Crystal & Space group & Case & experiment & Theory & Remark & Result \\
\hline
orthorhombic Mg1 Pb1 Pt1 & #74 & - & - & PET-OMAD-S (machine-learned potential) & - & B_0 74 GPa \\
trigonal Cd1 Mg2 O4 Zn1 & #156 & at 6 GPa & - & PBE+U & - & lowest q = 0 optical phonon frequency ν_opt (minus sign if imaginary) 50.04 cm-1 \\
monoclinic Al1 Cu2 In1 O4 & #12 & -0.5% biaxial strain in the (010) plane & - & DFT (PBEsol) & - & energy relative to the unstrained structure 0.763 meV atom⁻¹; average in-plane stress (tensile positive) -1.848 GPa \\
tetragonal Hf1 Mo1 N4 Ti2 & #123 & - & - & MACE-MPA-0 (machine-learned potential) & - & elastic stiffness constant C44 60.63 GPa \\
anatase TiO2 & I41/amd & - & volume 11.37 Å³/atom (298 K, diffraction) & CHGNet 0.3.0 (machine-learned potential) & - & average volume per atom 11.7 Å3/atom \\
tetragonal La2 O4 Pt1 & #139 & - & - & DFT (PBEsol) & - & average volume per atom 14.6 Å3/atom \\
tetragonal Al1 Cd2 & #139 & - & - & DFT (PBE) & - & mass density 6.666 g cm⁻³; average distance from each atom to its closest neighbor 3.046 Å; cell parameter a 3.096 Å; c-axis lattice parameter 13.09 Å; average distance from the Cd site to its 13 nearest neighbors 3.195 Å \\
tetragonal Fe1 Ni1 O6 Sr2 & #123 & - & - & rSCAN & - & computed energy band gap 0.00 eV \\
NaCu2 & Fd-3m & - & - & optB88-vdW & - & average volume per atom 15.5 Å3/atom \\
TiBrCl & P4/nmm & - & - & DFT-LDA & - & largest local spin magnetic moment μ_spin 1.851 μB \\
tetragonal Al1 N2 Sc1 & #123 & - & - & DFT (PBEsol) & - & ΔE_f -1.54 eV/atom \\
Ca2WMoO8 & C2 & - & - & DFT (PBE) & - & average volume per atom 14.3 Å3/atom \\
orthorhombic disilicon dinitride oxide (Si2N2O) & #36 & - & volume 11.76 Å³/atom (diffraction) & PBE+D3 & - & average volume per atom 12.0 Å3/atom \\
monoclinic As1 Cl1 F4 Sn4 & #8 & at 4.5 GPa & - & rev-vdW-DF2 & - & average volume per atom 18.4 Å3/atom \\
trigonal Al2 As2 Ga1 P1 & #156 & -3.6% biaxial strain in the (0001) plane & - & GFN1-xTB (tight binding) & - & average volume per atom 21.0 Å3/atom \\
monoclinic Pb1 S1 Se1 Sn1 & #6 & - & - & r2SCAN meta-GGA & doubtful: it includes the strain energy of another functional's geometry & ΔE_f -0.55 eV/atom \\
Ni4GeSi & P-6m2 & - & - & DFT (PBE) & - & ΔE_f -0.38 eV/atom \\
zinc blende aluminum phosphide & - & -2.4% biaxial strain in the (110) plane & - & SevenNet-l3i5+D3(BJ) (machine-learned potential) & - & lowest q = 0 optical phonon frequency ν_opt (minus sign if imaginary) 421.2 cm-1 \\
rhombohedral N2 Pt1 Ti1 & #166 & at 15 GPa & - & DFT (PBE) & - & D(E) averaged from about 0.2 eV below to about 0.2 eV above E_F 0.672 states/eV per atom; mean Fermi velocity ⟨v_F⟩ 3.607 10⁵ m/s \\
Al & Im-3m & - & Al (Fm-3m): volume 16.60 Å³/atom (diffraction) & DFT (PBE) & - & average volume per atom 16.8 Å3/atom \\
monoclinic Al4 Ga1 In1 N6 & #8 & - & - & TPSS & doubtful: it includes the strain energy of another functional's geometry & ΔE_f -1.01 eV/atom \\
tetragonal Cd2 Mg1 O6 Sn3 & #99 & at 3 GPa & - & r2SCAN meta-GGA & - & computed direct gap E_g,dir 0.923 eV \\
wurtzite aluminum arsenide & #186 & - & AlAs (F-43m): smallest direct gap 2.9 eV (300 K) & DFT (PBEsol) & - & computed direct gap E_g,dir 1.697 eV \\
Al2SeS & P-6m2 & +2.4% biaxial strain in the (0001) plane & - & HSE06@PBE & - & computed direct gap E_g,dir 2.708 eV \\
monoclinic Ge2 N4 Si1 & #11 & +2% uniaxial strain along [001] & - & DFT (PBE) & doubtful & orientationally averaged effective hole mass (harmonic average) 1.593 mₑ \\
monoclinic C2 Ge2 Si3 Ta1 & #6 & - & - & DFT (PBE) & - & D(E) averaged from about 0.2 eV below to about 0.2 eV above E_F 0.322 states/eV per atom \\
cubic Ge1 N8 Sn5 & #216 & -3% uniaxial strain along [001] & - & DFT (PBEsol) & - & conduction-band effective mass 0.12 mₑ \\
monoclinic Ba1 O12 Sb4 Sr1 & #10 & +0.75% uniaxial strain along [100] & - & HSE06@PBE & - & computed direct gap E_g,dir 4.656 eV \\
monoclinic Hf1 Se4 Ta1 & #10 & - & - & PBE+D3(BJ) & - & D(E) averaged from about 0.2 eV below to about 0.2 eV above E_F 0.351 states/eV per atom \\
orthorhombic Ge1 O4 Ti1 & #65 & - & - & rigid-ion Morse (force field) & - & average volume per atom 9.9 Å3/atom \\
tetragonal Hf1 O8 Sn3 & #111 & at 4 GPa & - & r2SCAN meta-GGA & - & conduction-band effective mass 0.26 mₑ \\
Bi2 O1 Se2 & - & ultrathin sheet & - & r2SCAN meta-GGA & - & electron affinity 4.15 eV \\